hybrid DFT (HSE06) predicts that InCuS$_2$ (space group R-3m, rhombohedral) (remark: doubtful) has a mean electron mass of 0.23 electron masses. Experiment gives InCuS2 (I-42d) an electron mass of 0.16 m_e.
DFT (PBEsol) gives CdMn$_2$GeO$_6$ (space group R3, rhombohedral) (remark: doubtful) a mean electron mass of 1.09 electron masses.
r²SCAN+D3(BJ)-ATM gives GaIn3AlN5 (space group R3m) a mean electron mass of 0.08 electron masses.
r²SCAN+rVV10+SOC predicts that GeCl$_3$F$_3$Si (space group C2/m, monoclinic) (at p = 2 GPa) has a mean electron mass of 0.75 electron masses.
r²SCAN+rVV10 gives Al$_4$As$_3$Sb (space group R3m, rhombohedral) a mean electron mass of 0.32 electron masses.
DFT (PBEsol) predicts that Mg$_2$YBiO$_6$ (space group R3, rhombohedral) has a mean electron mass of 0.47 electron masses.
DFT (PBEsol) gives β-quartz-type aluminum phosphate ((0001) in-plane biaxial strain of -1%) a mean electron mass of 0.54 electron masses.
DFT-LDA predicts that C$_2$HCl$_5$ (space group Pnma, orthorhombic) (at p = 1.5 GPa) has a mean electron mass of 2.35 electron masses.
DFT (PBEsol) gives Cd2PbSe2Te (space group P3m1) (on the lattice of Cd2HgSe2Te) a mean electron mass of 0.36 electron masses.
revTPSS predicts that silicon pyrophosphate (space group P6$_3$/m, hexagonal) ((0001) in-plane biaxial strain of -2%) has a mean electron mass of 0.52 electron masses.
vdW-DF-C09 gives AgAlGeS4 (space group I-4) (+1% uniaxial strain along [001]) (remark: doubtful) a mean electron mass of 0.86 electron masses.
GLLB-SC gives Sr$_2$Li$_2$STeF$_2$ (space group P4mm, tetragonal) a mean electron mass of 0.50 electron masses.
HSE06+D3 predicts that C$_6$H$_{12}$Se$_2$ (space group P-1, triclinic) has a mean electron mass of 2.59 electron masses.
DFT (r2SCAN) predicts that Ba$_2$PbTe$_3$ (space group P-3m1, trigonal) ((0001) in-plane biaxial strain of +1%) has a mean electron mass of 0.30 electron masses.
DFT (PBEsol) gives Cs2NaIrO6 (space group Fm-3m) a mean electron mass of 0.95 electron masses.
GLLB-SC predicts that MgSnSeTe (space group P6$_3$mc, hexagonal) (in the CdSnSeTe lattice) has a mean electron mass of 0.41 electron masses.